Task: estimate the AM05+SOC result for MnP-type IrSi.
Answer: density of states within about 0.2 eV of the Fermi level 0.405 states/eV per atom

Q: What does PET-MAD-S 1.6 (machine-learned potential) give for Sr2ZrTiO6 (I4/m) (-0.75% biaxial strain in the (100) plane)?
A: The volume is 12.8 Å³/atom.

Q: What does PET-OMat-S (machine-learned potential) give for Y2InGaSe6 (P-6m2)?
A: The volume is 28.2 Å³/atom.

Q: What does rev-vdW-DF2 give for YScInN3 (I4mm) (+1% biaxial strain in the (100) plane) (remark: doubtful)?
A: The mean electron mass is 0.30 m_e.

Task: estimate the PET-OMAD-S (machine-learned potential) result for Cs2CuInCl6 (P-3m1).
Answer: volume 27.6 Å³/atom

Q: What does rigid-ion Morse (force field) give for Cu2ScAlO4 (P-3m1)?
A: The volume is 11.3 Å³/atom.

Q: What does PET-OMat-S (machine-learned potential) give for HfZr2MoO8 (P-4m2)?
A: The volume is 11.1 Å³/atom.

Q: What does PBE give for Hf4CN2 (I-4m2) (-1.5% uniaxial strain along [110])?
A: The lattice constant a is 4.549 Å, the lattice constant c is 9.232 Å, the density is 13.11 g/cm³, the mean distance to the nearest neighbour is 2.244 Å, the shortest distance from C to its first shell of neighbours is 2.277 Å and the longest distance from C to its first shell of neighbours is 2.302 Å.

Q: What does PBEsol give for rock-salt AlN?
A: The shear modulus (Hill average) is 236.3 GPa, the Young's modulus (Hill average) is 543.3 GPa, the energy relative to the zinc blende structure is 43.49 meV/atom, the Poisson's ratio (Hill average) is 0.150 and the longitudinal speed of sound in a polycrystal is 11.86 km/s.
In the lab, AlN (P63mc) shows a shear modulus of 131 GPa and a longitudinal speed of sound of 10.72 km/s (typical polycrystalline ceramic, density 3.23 g/cm3). In the lab, AlN (hexagonal, P63mc) shows a Young's modulus of 350 GPa (ceramic) and a Poisson's ratio of 0.25 (ceramic).

Q: What does PBE+D3(BJ) give for ScSe (P-3m1) (-1% biaxial strain in the (0001) plane)?
A: The lattice constant a is 3.721 Å, the lattice constant c is 21.45 Å, the density is 4.800 g/cm³, the mean distance to the nearest neighbour is 2.647 Å, the shortest distance from Se to its first shell of neighbours is 2.581 Å and the longest distance from Se to its first shell of neighbours is 2.786 Å.

Q: What does PBE give for CrAl5 (P6322) (+1.5% biaxial strain in the (0001) plane, other dimensions held)?
A: The mean distance to the nearest neighbour is 2.726 Å, the shortest distance from Cr to its first shell of neighbours is 2.719 Å and the longest distance from Cr to its first shell of neighbours is 2.830 Å.

Q: What does PBE give for InLiO (P4/mmm)?
A: The energy of formation is -1.11 eV/atom.

Task: estimate the PBEsol result for HfTaC2 (P4/mmm).
Answer: density of states within about 0.2 eV of the Fermi level 0.268 states/eV per atom, mean Fermi velocity 8.022 10⁵ m/s, shear modulus (Hill average) 217.3 GPa, Young's modulus (Hill average) 525.4 GPa, elastic constant C11 575.5 GPa and elastic constant C12 204.6 GPa
Experimentally, HfTaC2 (alloy, Fm-3m) has a Young's modulus of 549 GPa (95.7% dense).

Task: estimate the HSEsol result for a sheet of ZrTiSn2S8 (+3% biaxial strain in its plane).
Answer: electron affinity 5.71 eV

Task: estimate the PBE result for SrNi2As2 (I4/mmm) (+2% biaxial strain in the (001) plane).
Answer: lowest optical phonon at the zone centre (negative if imaginary) -39.87 cm⁻¹

Task: estimate the SevenNet-0 (machine-learned potential) result for In3AlO6 (R-3) (R3 order with 12% unlike pairs).
Answer: bulk modulus 164 GPa

Q: What does PET-MAD-S 1.6 (machine-learned potential) give for CdHgZnSe3 (P3m1)?
A: The volume is 27.0 Å³/atom.

Q: What does PBEsol give for W3MoO12 (P4/mmm)?
A: The calculated band gap is 0.21 eV.

Q: What does PBEsol give for Ti12In2TlSn (P-6m2) (+0.75% uniaxial strain along [0001])?
A: The lattice constant a is 5.828 Å, the lattice constant c is 9.536 Å, the density is 6.672 g/cm³, the mean distance to the nearest neighbour is 2.889 Å, the shortest distance from Sn to its first shell of neighbours is 2.912 Å and the longest distance from Sn to its first shell of neighbours is 2.914 Å.

Q: What does GW (G₀W₀@LDA) give for B1 SrO (at 20 GPa)?
A: The calculated smallest direct gap is 5.236 eV.
Experiment gives SrO (NaCl type, Fm-3m) at ambient pressure a smallest direct gap of 5.79 eV (single crystal, 2 K, direct gap at X point).

Task: estimate the PBEsol result for CsNa3Se6 (Cm).
Answer: energy of formation -0.68 eV/atom

Q: What does PBEsol give for Ta2Nb2WC5 (R-3m) (-2% biaxial strain in the (0001) plane)?
A: The strain normal to the (0001) plane is 1.696 %.

Task: estimate the PBEsol result for Si3GeN4SeO (P1) (+0.75% biaxial strain in the (100) plane).
Answer: volume 13.2 Å³/atom

Task: estimate the PBEsol+U result for In6TeO12 (R-3).
Answer: volume 12.4 Å³/atom